Q: What does PET-OMAD-S (machine-learned potential) give for ZrTi4N5 (No. 87)?
A: The bulk elastic modulus is 250 GPa.

Experimentally, CoSbS (Pmn21) has a volume of 17.15 Å³/atom (diffraction).
Task: estimate the DFT (PBEsol) result for cobalt antimony sulfide (CoSbS) (No. 198).
Answer: volume 15.9 A^3/atom

Q: What does HSE06 hybrid DFT give for CaFCl (No. 194)?
A: The computed max. energy gap near EF is 7.065 eV and the computed HOMO-LUMO energy gap ΔEHL is 7.065 eV.

Measurements on BiFeO3 (R3c) find an ordered moment of 3.75 μB (R3c, for Fe).
Q: What does SCAN give for rhombohedral bismuth ferrite (No. 161)?
A: The maximum spin magnetic moment on a single atom is 3.976 Bohr magnetons.

Task: estimate the SevenNet-0+D3(BJ) (machine-learned potential) result for neutral In on the Ga site in InGaSSe (No. 164) (supercell size: 32 atoms, reference: pure elements).
Answer: formation energy E_f 0.05 eV

Q: What does PBE+D3(BJ) give for a neutral Cu interstitial defect in Ca2SnPCl3 (No. 123) (simulation box of 28 atoms)?
A: The electronic DOS in a window of about ±0.4 eV centered on the Fermi energy is 0.151 states/eV per atom.

Q: What does PBE+U give for a vanadium atom occupying a Ti lattice site in hafnium titanate (HfTiO4) (No. 119) (1-in-5 replacement)?
A: The net μ_spin per cell is 1 Bohr magnetons and the maximum spin magnetic moment on a single atom is 1.065 Bohr magnetons.

Task: estimate the DFT (PBE) result for Sn substituting for Nb in Li2TaNbO6 (R3) (1 in 4).
Answer: substitution energy E_sub 6.27 eV

Q: What does AM05 give for a (11-20) slab of Ga3As2Sb (No. 156) (6.3 Å thick film)?
A: The ionization potential is 4.79 eV.

Task: estimate the r2SCAN meta-GGA result for a (11-20) slab of AlBNAs (No. 160) (9.8 Å thick film).
Answer: ionization potential 4.84 eV

Q: What does PBE+D3(BJ) give for a (11-20) slab of GaAlAsBi (No. 160) (8.6 Å thick film)?
A: The E_surf is 0.54 J/m2.

Q: What does PET-MAD-S 1.6+D3(BJ) (machine-learned potential) give for In6P4SbAs (Cm)?
A: The volume is 27.1 A^3/atom.

Q: What does DFT (PBE) give for the (010) surface of CdBiO2Br (P21/m) (4.2 Å film)?
A: The computed lowest direct band-gap energy E_dir is 3.075 eV.

Q: What does HSE03 give for a (0001) slab of hexagonal-diamond germanium (No. 194) (H-passivated thin film, t = 6.6 Å)?
A: The electron affinity (EA) is 3.61 eV.

Q: What does PET-OMat-S (machine-learned potential) give for Ta4N4SeS3 (No. 107)?
A: The E_f is -0.84 eV per atom.

Q: What does r2SCAN meta-GGA give for Nb6BiSb (No. 200)?
A: The electronic DOS in a window of about ±0.4 eV centered on the Fermi energy is 0.514 states/eV per atom.